Q: What does HSE06+D3 give for triclinic C$_6$H$_{12}$Cl$_2$HgN$_4$Te$_3$ [#2]?
A: The average volume per atom is 14.3 Å³ per atom.

Q: What does DFT (PBEsol) give for orthorhombic TaGa$_2$PO$_8$ [#65] (at 6 GPa)?
A: The average volume per atom is 9.5 Å³ per atom.

Q: What does DFT (r2SCAN) give for monoclinic ordered Fe$_5$Sn$_{0.5}$Ge$_{0.5}$ [#12]?
A: The average volume per atom is 12.6 Å³ per atom.

Task: estimate the DFT (r2SCAN) result for rhombohedral SnBaO$_3$ [#148].
Answer: average volume per atom 16.2 Å³ per atom
In the lab, SnBaO3 (Pm-3m) shows a volume of 13.87 Å³/atom (diffraction).

Q: What does DFT (PBEsol) give for L21 AlFeCo$_2$?
A: The average volume per atom is 11.2 Å³ per atom.

Task: estimate the hybrid DFT (HSE06) result for monoclinic CaSF [#12].
Answer: average volume per atom 19.0 Å³ per atom

Task: estimate the DFT (r2SCAN) result for BaPt [P63/mmc].
Answer: average volume per atom 30.5 Å³ per atom
When it is measured, the volume is 30.01 Å³/atom (293 K, diffraction).

Q: What does PBEsol+D3 give for α-Mg$_2$C$_3$?
A: The average volume per atom is 12.5 Å³ per atom.

Task: estimate the DFT (PBEsol) result for tetragonal Al$_3$Ru$_2$Mn [#123].
Answer: average volume per atom 13.1 Å³ per atom

Q: What does DFT (r2SCAN) give for Ni4BPb [P4/mmm]?
A: The average volume per atom is 12.8 Å³ per atom.

Q: What does MACE-MPA-0 (machine-learned potential) give for rhombohedral Sc$_3$C$_2$ [#166] (at 5 GPa)?
A: The average volume per atom is 15.5 Å³ per atom.

Task: estimate the MACE-MPA-0+D3(BJ) (machine-learned potential) result for monoclinic GeH$_3$BCl$_5$NSi [#11].
Answer: average volume per atom 19.5 Å³ per atom

Task: estimate the DFT (PBEsol) result for trigonal Mg$_4$S$_2$SeTe [#156] ((0001) biaxial strain, ε = -1%).
Answer: average volume per atom 25.6 Å³ per atom

Q: What does DFT (r2SCAN) give for tetragonal Pt$_4$TaCa$_2$Si$_3$ [#115]?
A: The average volume per atom is 18.0 Å³ per atom.

Task: estimate the r²SCAN+rVV10 result for hexagonal SiS$_2$ [#182].
Answer: average volume per atom 27.8 Å³ per atom
In experiments on SiS2 (I-42d), the volume is 21.34 Å³/atom (diffraction).

Task: estimate the DFT (PBEsol) result for tetragonal PdRu$_3$V$_8$ [#123].
Answer: average volume per atom 13.1 Å³ per atom